Simulation summary

Ga4Al2P5N (space group C2) was studied in PET-OMAD-S+D3(BJ) (machine-learned potential), where its cell volume per atom equals 18 Å^3/atom.
The (10-10) surface of wurtzite MgTe (space group P63mc) (8.0 Å film) was studied in HSE06@PBE, where its E_vac − E_VBM equals 6.3 eV.
The (0001) surface of omega-phase Zr (14.7 Å film) was studied in EAM (force field), where its γ_surf equals 1.7 J/m^2. Measurements on Zr (α (hcp), P63/mmc) find a mean surface energy of 1.9 J/m².
Ta3Mn3Sb2 (tantalum manganese antimonide) (space group Pmm2, no. 25) was studied in vdW-DF, where its electronic density of states near the Fermi level (within about 0.4 eV) equals 0.765 states/eV per atom, its DOS spin polarization near E_F equals 14.67 % and its highest spin moment of any atom equals 2.396 μ_B.
Within GGA-PBEsol, intermetallic GaAlBi2 (space group P3m1, no. 156) (remark: doubtful) is found to have an electronic density of states near the Fermi level (within about 0.2 eV) of 0.043 states/eV per atom.
A sheet of HfVS4 (hafnium vanadium sulfide) (space group P2/m, no. 10) (1 layer) was studied in PBE+D3(BJ), where its magnetic moment equals 0.2 μB per atom.
A sheet of WMoTe4 (tungsten molybdenum telluride) (space group Pmn2_1, no. 31) (2 layers) was studied in r²SCAN+SOC, where its electronic density of states near the Fermi level (within about 0.2 eV) equals 0.176 states/eV per atom.
Within DFT-LDA, the (1 1 0) surface of zincblende GaP (7.8 Å film) is found to have an EA of 4.4 eV. Measurements on it find an electron affinity of 3.74 eV ((110) face, photoemission ionisation energy less the band gap).
A neutral germanium-site vacancy in β-Ge3N4 (28-atom cell, Ge-rich) was studied in GGA-PBE (remark: doubtful: it includes the strain energy of another functional's geometry), where its formation energy E_f equals 8.6 eV.
A neutral magnesium-site vacancy in intermetallic MgCu4Sn (space group F-43m, no. 216) (24-atom cell) was studied in GGA-PBE, where its electronic density of states near the Fermi level (within about 0.4 eV) equals 0.333 states/eV per atom.
A neutral interstitial oxygen atom in Pt4SSe4Te3 (space group P3m1, no. 156) (36-atom cell) was studied in PBE+D3(BJ), where its max. displacement of host atoms equals 0.440 Å.
Within HSE06@PBE, a sheet of alpha-GeSe (4 layers) is found to have an EA of 3.5 eV. Experiment gives GeSe (Pnma) an electron affinity of 4.27 eV (ionisation energy less the band gap).
Within GGA-PBE, W substituting for Ta in HfTaC2 (space group R-3m) (25% W) is found to have an electronic density of states near the Fermi level (within about 0.4 eV) of 0.289 states/eV per atom.
Within PET-OMat-S+D3(BJ) (machine-learned potential), substitutional copper on the magnesium site in KMgAs (potassium magnesium arsenide) (space group P4/nmm, no. 129) (1 in 8) is found to have a substitution energy of 1.8 eV.
Cs4Pb4Br11Cl (space group Pm, no. 6) was studied in PET-OMAD-S+D3(BJ) (machine-learned potential), where its compression modulus equals 19 GPa.
Within GGA-PBEsol, Ni4TiSi3 (nickel titanium silicide) (space group R3, no. 146) is found to have an electronic density of states near the Fermi level (within about 0.4 eV) of 0.592 states/eV per atom.